{"compound": "Zr3C2N", "space_group": "P-3m1", "method": "r2SCAN meta-GGA", "resistivity at 300 K of a square wire 8 nm wide in r2SCAN, with any correction for spin-orbit coupling [μΩ cm]": 28.0, "Drude lifetime of the electrons at 300 K in r2SCAN, with any correction for spin-orbit coupling [fs]": 15.1, "phonon-limited resistivity at 77 K by Ziman's formula [μΩ cm]": 0.70, "plasma energy in r2SCAN, with any correction for spin-orbit coupling [eV]": 5.16, "rise of the phonon-limited resistivity with temperature at 300 K in r2SCAN, with any correction for spin-orbit coupling [% per K]": 0.496, "ratio of the highest to the lowest resistivity by direction in r2SCAN, with any correction for spin-orbit coupling": 1.72}
{"compound": "Ti2CoAl8", "space_group": "P4/mmm", "method": "r2SCAN meta-GGA", "spin polarisation of the current, negative for the minority spin [%]": 0.00, "lowest plasma frequency of any direction [eV]": 2.54, "highest plasma frequency of any direction [eV]": 4.69, "resistivity times mean free path [10⁻¹⁶ Ω m²]": 16.6, "resistivity times mean free path, along the best axis [10⁻¹⁶ Ω m²]": 13.1, "resistivity times mean free path, along the worst axis [10⁻¹⁶ Ω m²]": 36.3}
{"compound": "CdGeN2", "space_group": "Pna21", "method": "r2SCAN meta-GGA", "density [g/cm³]": 6.74, "energy above competing phases [meV/atom]": -7, "cohesive energy [eV/atom]": 3.74}
{"compound": "Ag5Sn3", "space_group": "Cmcm", "system": "(113) facet", "method": "r2SCAN meta-GGA", "surface energy [J/m²]": 0.50}
{"compound": "GeTe", "space_group": "Pnma", "method": "r2SCAN+D4", "net magnetic moment [μB per atom]": 0.00}
{"compound": "CaIrIn4", "space_group": "Pmma", "method": "r2SCAN meta-GGA", "volume [Å³ per atom]": 23.2}
{"compound": "MgSiAsP", "space_group": "I212121", "method": "AMSET without the carriers' screening of phonons (r2SCAN's bands fitted to HSE06's, with spin-orbit coupling)", "share of polar phonons in the pure crystal's scattering of holes at 900 K [%]": 87, "ratio of the best axis's peak power factor with holes at 900 K by AMSET to the worst axis's at that doping": 1.2, "peak power factor with holes at 900 K by AMSET along the best axis [μW/(cm K²)]": 19.5, "conductivity with 10¹⁹ holes per cm³ at 900 K by AMSET [S/cm]": 18, "mobility with 10¹⁹ holes per cm³ at 900 K by AMSET [cm²/(V s)]": 11}
{"compound": "Ca6HfO8", "space_group": "Fm-3m", "method": "HSE06 hybrid DFT", "theoretical least direct gap [eV]": 5.85}
{"compound": "(CH3NH3)2HgCl4", "space_group": "Cmce", "method": "HSE06+D3", "theoretical band gap [eV]": 3.36}
{"compound": "LiBS3", "space_group": "Pnma", "method": "r2SCAN+rVV10", "bulk modulus [GPa]": 53}
{"compound": "D023-ZrGa3", "space_group": "I4/mmm", "method": "vdW-DF-cx", "volume [Å³ per atom]": 16.9}
{"compound": "sulvanite-type Cu3TaS4", "space_group": "P-43m", "method": "AMSET without the carriers' screening of phonons (r2SCAN's bands fitted to HSE06's, with spin-orbit coupling)", "share of polar phonons in the pure crystal's scattering of holes at 600 K [%]": 91, "ratio of the best axis's peak power factor with holes at 600 K by AMSET to the worst axis's at that doping": 1.0, "peak power factor with holes at 600 K by AMSET along the best axis [μW/(cm K²)]": 31.3, "conductivity with 10¹⁹ holes per cm³ at 600 K by AMSET [S/cm]": 39, "mobility with 10¹⁹ holes per cm³ at 600 K by AMSET [cm²/(V s)]": 24}
{"compound": "Sr2RhO3", "space_group": "Immm", "method": "PBEsol+U", "electronic permittivity": 9.47, "lowest optical vibration [cm⁻¹]": 116, "highest vibration at Γ, with the longitudinal shift [cm⁻¹]": 759, "lowest polar vibration [cm⁻¹]": 134, "total width of the hyperbolic ranges [cm⁻¹]": 341}
{"compound": "Ir3Se8", "space_group": "R-3", "method": "r2SCAN meta-GGA", "ratio of the second-greatest to the greatest of the three principal plasma energies": 1, "share of sunlight that a flat surface absorbs [%]": 59, "transmittance of daylight through a film 10 nm thick [%]": 26, "plasmonic quality −ε1/ε2 at 633 nm": 0.00, "reflectance at 633 nm [%]": 44, "contrast of the reflectance between polarisations at 633 nm [points]": 9}
{"compound": "LaIrSi3", "space_group": "I4mm", "method": "Ziman's formula (on r2SCAN's electron-phonon coupling, with PBEsol's spin-orbit correction)", "rise of the phonon-limited resistivity with temperature at 300 K in r2SCAN, with any correction for spin-orbit coupling [% per K]": 0.391}
{"compound": "BaZn2O3", "space_group": "Cmc21", "method": "r2SCAN meta-GGA", "electronic permittivity by r2SCAN": 3.98}
{"compound": "Na3TeF", "space_group": "Pm-3m", "system": "temperature: 900, carriers: holes, doping: 19", "method": "r2SCAN meta-GGA", "ratio of the best axis's peak power factor with holes at 900 K by AMSET to the worst axis's at that doping": 1.0, "peak figure of merit with holes at 900 K for an assumed lattice": 0.81, "holes' deformation potential [eV]": 2.7, "electronic permittivity, as AMSET was given it": 3.7}
{"compound": "Ge3Te4", "space_group": "R-3m", "system": "temperature: 300", "method": "HSE06+D3", "share of the heat-carrying phonons' scattering that is by four-phonon collisions at 300 K by the Boltzmann equation in HSE06 [%]": 7.8, "free path beyond which half of the heat is carried at 300 K by the Boltzmann equation in HSE06 [nm]": 13.7}
{"compound": "Ti4GaN2", "space_group": "P63/mmc", "method": "r2SCAN meta-GGA", "formation energy [eV per atom]": -1.35}
{"compound": "AgCuZnSiTe4", "space_group": "I-4", "system": "(101) facet", "method": "r2SCAN meta-GGA", "surface energy [J/m²]": 0.34}
{"compound": "Zn4BeS5", "space_group": "I-4m2", "method": "r2SCAN meta-GGA", "formation energy [eV per atom]": -1.01}
{"compound": "Zn5SeS4", "space_group": "I-4m2", "method": "ensemble Monte Carlo (on r2SCAN's valleys corrected by HSE06)", "mean velocity of electrons over their first 50 nm at 100 kV/cm [10⁷ cm/s]": 2.29, "drift velocity of electrons at 100 kV/cm [10⁷ cm/s]": 1.42}
{"compound": "ordered Bi2Te1.5S1.5", "space_group": "Cm", "measured": "Bi2Te1.5S1.5 (alloy, R-3m): band gap = 0.2 eV (ARPES at 10-80 K)", "method": "HSE06 hybrid DFT", "theoretical least direct gap [eV]": 0.64}
{"compound": "Y5Si4", "space_group": "Cmce", "method": "r2SCAN meta-GGA", "formation energy [eV per atom]": -0.83}